Calculated properties

When tetragonal TiZrSi (I4/mmm, tetragonal) (biaxially strained by +1.2% in the (001) plane) is calculated with DFT (PBEsol), the volume is 17.4 Å³/atom. We ran MS2 on hexagonal diamond (carbon) and found that its theoretical band gap is 3.85 eV. Experimentally, C (diamond, Fd-3m) has a band gap of 5.4 eV (0 K). When HfCoZn (Cmcm) (+1.5% uniaxial strain along [100]) is calculated with WC, the density of states within about 0.2 eV of the Fermi level is 0.546 states/eV per atom. When rhombohedral Zn4Fe2Mn (R-3m, rhombohedral) is calculated with DFT (r2SCAN), the theoretical band gap is 0.00 eV. We ran PET-OMat-S (machine-learned potential) on orthorhombic Zn2CuAg (Pmmn, orthorhombic) and found that its energy of formation is -0.05 eV/atom. We ran DFT (PBEsol) on monoclinic GaCdLiTe3 (Cm, monoclinic) (remark: without LO-TO splitting) and found that its top optical phonon is 363 cm-1. When 3R-WS2 (R3m) (+2.4% uniaxial strain along [1-100]) is calculated with r²SCAN+D3(BJ), the lattice constant a is 3.224 Å, the lattice constant c is 18.47 Å, the density is 7.541 g/cm³, the mean distance to the nearest neighbour is 2.405 Å, the shortest distance from W to its first shell of neighbours is 2.405 Å and the longest distance from W to its first shell of neighbours is 2.426 Å. Measurements on unstrained WS2 (3R, R3m) find a density of 7.73 g/cm³. Measurements on unstrained WS2 (R3m) find a = 3.158, c = 18.49 Å (diffraction). We ran HSE06+BSE on monoclinic AlGaO3 (P21/m, monoclinic) and found that its refractive index at 589 nm with excitons is 1.858. We ran DFT (r2SCAN) on Ba4Se3Te (I4/mmm) (remark: without LO-TO splitting) and found that its top optical phonon is 130 cm-1. We ran PET-MAD-S 1.6 (machine-learned potential) on ScAg2In4 (P4/mmm) and found that its bulk modulus is 61 GPa. When rhombohedral Ba3GeS2O3 (R3m, rhombohedral) is calculated with DFT (PBEsol), the bulk modulus is 47 GPa. When rhombohedral ordered SrSe0.5Te0.5 (R-3m, rhombohedral) is calculated with hybrid DFT (HSE06), the theoretical band gap is 2.44 eV. We ran MACE-MPA-0 (machine-learned potential) on tetragonal Al4Co2Fe (I4/mmm, tetragonal) and found that its energy of formation is -0.44 eV/atom. When monoclinic ordered Na0.5Cs0.5LaTe2 (P2/m, monoclinic) is calculated with DFT (r2SCAN), the theoretical smallest direct gap is 1.977 eV. We ran DFT (r2SCAN) on tetragonal NiCoAs (P4/nmm, tetragonal) and found that its highest zone-centre vibration of the computed cell is 349.3 cm⁻¹. When tetragonal CuIr2Ta (I4/mmm, tetragonal) is calculated with hybrid DFT (HSE06), the lowest optical phonon at the zone centre (negative if imaginary) is 135.3 cm⁻¹. When tetragonal zirconium orthogermanate (ZrGeO4) (I-4m2, tetragonal) is calculated with HSE06+BSE, the binding energy of the lowest direct exciton is 0.685 eV, the energy of the lowest bright exciton is 4.470 eV and the refractive index at 589 nm with excitons is 2.055. When trigonal ordered Cs1.5Rb0.5NaP (P3m1, trigonal) is calculated with evGW0@r²SCAN, the theoretical band gap is 1.07 eV. When Ga4NSbPAs (I-4) is calculated with DFT (PBEsol), the energy of formation is -0.19 eV/atom. We ran DFT (r2SCAN) on CuHg2GaSe4 (I-4) (+1.5% shear strain between [110] and [001]) and found that its lowest optical phonon at the zone centre (negative if imaginary) is 28.70 cm⁻¹. We ran DFT (PBEsol) on CdMg3S2Te2 (Pm) (-0.75% biaxial strain in the (001) plane) and found that its volume is 27.7 Å³/atom. We ran DFT (r2SCAN) on rhombohedral ordered In0.25Al0.75P0.5As0.5 (R3m, rhombohedral) and found that its volume is 23.0 Å³/atom. When orthorhombic AgIr2Sc3 (Cmmm, orthorhombic) is calculated with r²SCAN+rVV10, the density of states within about 0.2 eV of the Fermi level is 0.477 states/eV per atom. When trigonal ordered Cd0.625Hg0.375S (P3m1, trigonal) is calculated with PET-MAD-S 1.6+D3(BJ) (machine-learned potential) (remark: without LO-TO splitting), the top optical phonon is 302 cm-1. We ran DFT (r2SCAN) on trigonal Al2GaP3 (P3m1, trigonal) (biaxially strained by -1.2% in the (0001) plane) and found that its theoretical smallest direct gap is 2.706 eV. We ran DFT-LDA on tetragonal MnCuScGe2 (I-4m2, tetragonal) and found that its volume is 14.9 Å³/atom. When cubic CoRhReSi (F-43m, cubic) (lattice fixed to that of MnRhCoSi) is calculated with OFR2, the theoretical band gap is 0.00 eV. We ran DFT (PBEsol) on post-perovskite MgGeO3 (Cmcm) (-1% biaxial strain in the (100) plane) and found that its lowest optical phonon at the zone centre (negative if imaginary) is 121.9 cm⁻¹, its mean electronic relative permittivity is 3.998 and its long-wavelength refractive index (mean over directions) is 1.999. In experiments on unstrained MgGeO3 (phase not stated), the refractive index is 1.741 (at 589 nm, least principal value). We ran r²SCAN+D3(BJ) on monoclinic tetrafluoroethene (C2F4) (P21/c, monoclinic) (pressure: 1 GPa) (remark: without LO-TO splitting) and found that its top optical phonon is 1915 cm-1. We ran DFT (PBEsol) on rhombohedral GaSi2Ge (R3m, rhombohedral) and found that its resistivity times mean free path, ρλ (mean over directions) is 7.387 10⁻¹⁶ Ω m², its resistivity times mean free path, ρλ (in the basal plane) is 10.18 10⁻¹⁶ Ω m², its resistivity times mean free path, ρλ (along c) is 4.770 10⁻¹⁶ Ω m², its Poisson's ratio (Hill average) is 0.375, its longitudinal speed of sound in a polycrystal is 4.808 km/s and its transverse speed of sound in a polycrystal is 2.150 km/s. We ran PET-OMat-S (machine-learned potential) on monoclinic Zn3Ag6AuCd2 (C2/m, monoclinic) and found that its transverse speed of sound in a polycrystal is 1.283 km/s and its elastic Debye temperature is 166.1 K. When tetragonal SrLi4N2 (I41/amd, tetragonal) is calculated with vdW-DF2, the volume is 14.3 Å³/atom.